Computed values

C8H16N2O8S2 (P-1), at 4.5 GPa by HSE06+D3 -> calculated minimum vertical band gap 4.404 eV
InGaTe₂ (P3m1, #156) by HSEsol -> calculated minimum vertical band gap 0.865 eV, m_h* (harmonic average over directions) 0.219 m_e
Pb₅Hg₂Se₂Te₅ (R3m, #160) by hybrid DFT (HSE06) -> calculated minimum vertical band gap 0.639 eV
CsGeH (P21/m) by HSE03 -> calculated minimum vertical band gap 1.279 eV
ZnAl₂S₂TeSe (P1, #1), keeping the ZnGa₂S₂TeSe lattice by hybrid DFT (HSE06) -> calculated minimum vertical band gap 3.176 eV, median ħω of optical transitions 6.809 eV
C₁₂H₁₆CdN₂O₈ (C2/m, #12) by DSH -> calculated minimum vertical band gap 6.829 eV
C₄Cl₃CoO₄Sn (R3, #146) by DD-RSH-CAM -> calculated minimum vertical band gap 7.029 eV
LiBiSi₂O₆ (R3, #146) by Hartree-Fock -> calculated minimum vertical band gap 13.30 eV
wurtzite indium(III) phosphide, under biaxial strain of -0.8% in the (101̄0) plane by RS-DDH -> calculated minimum vertical band gap 1.274 eV [expt.: InP (P63mc): band gap 1.42 eV (nanostructure, 300 K, photoluminescence)]
SbAlCl₆ (C2/m, #12), under biaxial strain of -0.5% in the (010) plane by HSE06+D3 -> calculated minimum vertical band gap 4.602 eV, E(ε) − E(0) 0.095 meV per atom, average in-plane stress (tensile positive) -0.040 GPa
Ba₃CaO₄ (Cmmm, #65) by hybrid DFT (HSE06) -> calculated minimum vertical band gap 3.177 eV, m_h* (harmonic average over directions) 0.894 m_e
In₂GaSe₂S (P3m1, #156), sheared by +3.6% between the [11̄00] and [0001] axes by r2SCAN0 -> calculated minimum vertical band gap 2.170 eV
Mg2Cd3S5 (I-4m2), on the lattice of Mg2Cd3Se5 by hybrid DFT (HSE06) -> calculated minimum vertical band gap 2.422 eV, G_VRH 20.85 GPa, Young's modulus (Voigt–Reuss–Hill average) 51.15 GPa, second-order elastic constant C11 63.47 GPa, second-order elastic constant C12 8.77 GPa, second-order elastic constant C13 21.92 GPa
Pb4GeS2Se3 (R-3m) by HISS -> calculated minimum vertical band gap 0.836 eV
InGa2Al2P5 (I-4m2), -1.5% biaxial strain in the (001) plane by hybrid DFT (HSE06) -> calculated minimum vertical band gap 2.127 eV
La₂ScAlO₆ (C2/m, #12) by r2SCAN+rVV10 -> calculated minimum vertical band gap 4.518 eV
Zr₂I₅Br (Amm2, #38) by HSE06+D3(BJ) -> calculated minimum vertical band gap 0.876 eV
Sc₂InGaO₆ (R3, #146), +1.5% uniaxial deformation along [112̄0] by hybrid DFT (HSE06) -> calculated minimum vertical band gap 4.840 eV
Rb₂Sb₂OSe₃ (P1, #1) by hybrid DFT (HSE06) -> calculated minimum vertical band gap 2.832 eV
silver pyrosilicate (P2/c, #13), +3% uniaxial deformation along [010] by SCAN -> calculated minimum vertical band gap 0.768 eV
stannous bromide (P3̄m1, #164) by evGW0@PBEsol -> calculated minimum vertical band gap 3.182 eV [expt.: SnBr2 (Pnma): band gap 3.4 eV]
2H-copper gallium oxide (P6₃/mmc, #194), +2% uniaxial deformation along [0001], cell otherwise fixed by r2SCAN0 -> calculated minimum vertical band gap 4.670 eV [expt.: unstrained CuGaO2 (Pna21): band gap 1.47 eV (powder, diffuse reflectance absorption edge)]
Ag₃TiF₇ (Cm, #8) by B3LYP -> calculated minimum vertical band gap 3.457 eV
LaPtSbO6 (P312) by mTASK -> calculated minimum vertical band gap 3.441 eV
Cs₂TeO₂F₄ (I4/mmm, #139), under an applied pressure of 3 GPa by DFT-PBEsol -> calculated minimum vertical band gap 3.231 eV
strontium peroxide (I4/mmm, #139), -2% uniaxial deformation along [100] by r2SCAN+SOC -> calculated minimum vertical band gap 3.477 eV
Cs₂LiNF₆ (Fm3̄m, #225), under an applied pressure of 6 GPa by DFT-PBEsol -> calculated minimum vertical band gap 2.935 eV
Cd₃Mg₃S₂Se₄ (P3m1, #156), -3% uniaxial deformation along [112̄0], cell otherwise fixed by hybrid DFT (HSE06) -> calculated minimum vertical band gap 2.210 eV, m_h* (harmonic average over directions) 0.517 m_e, E(ε) − E(0) 6.357 meV per atom, uniaxial stress (tension positive) -2.425 GPa
C₃₂H₁₆O₆ (P2₁/c, #14), under an applied pressure of 3 GPa by M06-SX -> calculated minimum vertical band gap 1.658 eV
Rb₂NaCoH₆ (P3̄m1, #164), sheared by +3.6% between the [0001] and [11̄00] axes by DD-r2SCANH -> calculated minimum vertical band gap 6.433 eV, median ħω of optical transitions 12.07 eV
Ba₂LaTaO₆ (R3̄, #148) by hybrid DFT (HSE06) -> calculated minimum vertical band gap 5.271 eV, m_h* (harmonic average over directions) 1.855 m_e
In₇GaTe₃Se₅ (P3m1, #156), +3% biaxial strain parallel to (0001), zero out-of-plane strain by HSE06+D3 -> calculated minimum vertical band gap 0.392 eV, E(ε) − E(0) 13.30 meV per atom, average in-plane stress (tensile positive) 2.118 GPa